DFT results

monoclinic SbInSe₃ [P2₁/m]
functional: DFT (PBEsol)
remark: doubtful
mean electronic dielectric constant ε∞: 16.73
direction-averaged n(0): 4.091

rhombohedral CaSc₂ZrO₆ [R3]
functional: DFT-LDA
conduction-band effective mass: 2.66 mₑ

monoclinic K₂Ag₂ZrSe₄ [C2/m]
functional: DFT-LDA
E_f: -0.96 eV atom⁻¹

tetragonal MnPd₂Pt [P4/mmm]
functional: MACE-MPA-0 (machine-learned potential)
E_f: -0.30 eV atom⁻¹

cubic AlAsO₄ [F4̄3m]
functional: PBEsol+U
bulk modulus B: 107 GPa
measured: AlAsO4 (trigonal, P3121): bulk modulus 36 GPa

LuAlBr4Cl2 [C2]
functional: DFT-LDA
calculated bandgap: 3.57 eV

monoclinic Sc₂Se₃ [P2₁/m]
functional: r2SCAN meta-GGA
lattice parameter a: 6.728 Å
cell parameter along the b axis: 3.865 Å
lattice parameter c: 9.745 Å
mass density: 4.384 g/cc
mean NN distance: 2.643 Å
β (conventional cell): 102.3 deg
measured: Sc2Se3 (Sc2S3 type, orthorhombic, Fddd): density 4.55 g/cm³ (298 K)

monoclinic Ti₂HgI₂Br₂ [C2/m]
functional: DFT-LDA
mean atomic volume: 26.5 Å³/atom

orthorhombic TiNbPtAl₅ [Pmm2]
functional: r2SCAN meta-GGA
mass density: 6.255 g/cc
mean NN distance: 2.700 Å
lattice parameter a: 3.779 Å
cell parameter along the b axis: 3.847 Å
lattice parameter c: 8.597 Å
mean bond length between the Nb site and its 12 nearest neighbours: 2.836 Å

orthorhombic ordered Hf₀.₇₅Ti₀.₂₅Ir [Imm2]
functional: r2SCAN meta-GGA
lattice parameter a: 6.051 Å
cell parameter along the b axis: 7.027 Å
lattice parameter c: 6.304 Å
mass density: 16.75 g/cc
mean NN distance: 2.713 Å
minimum first-shell distance around Hf: 2.737 Å

monoclinic Ca₂O₂Cl₃ [C2/m], -3% uniaxial strain along [100], other dimensions held
functional: r2SCAN meta-GGA
remark: without LO-TO splitting
highest optical phonon frequency at Γ: 1158 1/cm

Ti3Cu2 [I4/mmm]
functional: optPBE-vdW
remark: without LO-TO splitting
highest optical phonon frequency at Γ: 284 1/cm

tetragonal SrLa₂S₂F₄ [I4/mmm], -1% biaxial strain in the (001) plane
functional: r2SCAN meta-GGA
mean atomic volume: 17.9 Å³/atom

cubic Pd₆Ag₂B [Fm3̄m]
functional: r2SCAN meta-GGA
mean atomic volume: 14.7 Å³/atom

monoclinic Y₃LuSb₂Te₂ [Cm]
functional: r2SCAN meta-GGA
DOS within ~0.4 eV of EF: 0.396 states/eV per atom
largest normal-mode wavenumber at the simulation cell's Brillouin-zone center: 176.6 1/cm
mixing energy relative to Y₂SbTe and Lu₂SbTe in the R3̄m structure: 0.170 meV per atom

RbCdIrI2Br2Cl2 [P1]
functional: BLYP
mean atomic volume: 38.3 Å³/atom

tetragonal BaMgAsCl [P4/nmm]
functional: PET-MAD-S 1.6 (machine-learned potential)
stiffness matrix element C44: 16.78 GPa
Poisson's ratio νH in the Hill approximation: 0.260
longitudinal sound speed in the polycrystalline material: 3.963 km/s
polycrystalline transverse sound velocity: 2.256 km/s
Debye temperature derived from elastic moduli: 246.4 K

cubic NbW₂Mo [Fm3̄m]
functional: DFT (PBEsol)
bulk modulus B: 277 GPa

tetragonal V₂Ir₃In [P4/mmm]
functional: r2SCAN meta-GGA
mean atomic volume: 14.7 Å³/atom

tetragonal BaYCa₂Pt [P4/mmm]
functional: r2SCAN-L
mean atomic volume: 36.9 Å³/atom

orthorhombic Ca₃MnCuO₅ [Imm2]
functional: LDA+SOC
magnetization M: 0.37 μ_B/atom

perovskite KZnF₃ [Pm3̄m], +3% biaxial strain in the (001) plane
functional: PET-OMAD-S (machine-learned potential)
mean atomic volume: 13.8 Å³/atom
measured: unstrained KZnF3 (Pm-3m): volume 13.29 Å³/atom (diffraction)

Ta5Mo2 [R-3m]
functional: HSE06 hybrid DFT
mean atomic volume: 17.2 Å³/atom

Ga3Al2P2Sb3 [R3m]
functional: PET-MAD-S 1.6 (machine-learned potential)
mean atomic volume: 25.5 Å³/atom

CdSb2 [I4122], +0.75% biaxial strain in the (110) plane
functional: DFT-LDA
mean atomic volume: 30.3 Å³/atom

monoclinic La₂Y₂GePTe₂ [P2/m]
functional: PET-OMat-S (machine-learned potential)
polycrystalline transverse sound velocity: 2.467 km/s
Debye temperature derived from elastic moduli: 264.6 K

WTa2Pt [P4/mmm]
functional: PET-OMAD-S (machine-learned potential)
E_f: -0.28 eV atom⁻¹

monoclinic AuLaO₂ [P2₁/m]
functional: HSE06 hybrid DFT
mean atomic volume: 19.3 Å³/atom

tetragonal PtCoSi [P4/nmm]
functional: DFT (PBEsol)
E_f: -0.60 eV atom⁻¹

wurtzite-derived Zn₂PN₃, +1% biaxial strain in the (010) plane
functional: r2SCAN meta-GGA
static dielectric constant: 10.7

NiAs-type PtSn [P6₃/mmc]
functional: PET-OMat-S (machine-learned potential)
mean atomic volume: 20.8 Å³/atom
measured: volume 19.78 Å³/atom (diffraction)

CaYAg2Ga4 [Amm2]
functional: PET-OMat-S (machine-learned potential)
Hill-averaged shear modulus GH: 34.84 GPa
E_VRH: 88.10 GPa
Poisson's ratio νH in the Hill approximation: 0.265
longitudinal sound speed in the polycrystalline material: 4.117 km/s
polycrystalline transverse sound velocity: 2.330 km/s
Debye temperature derived from elastic moduli: 283.4 K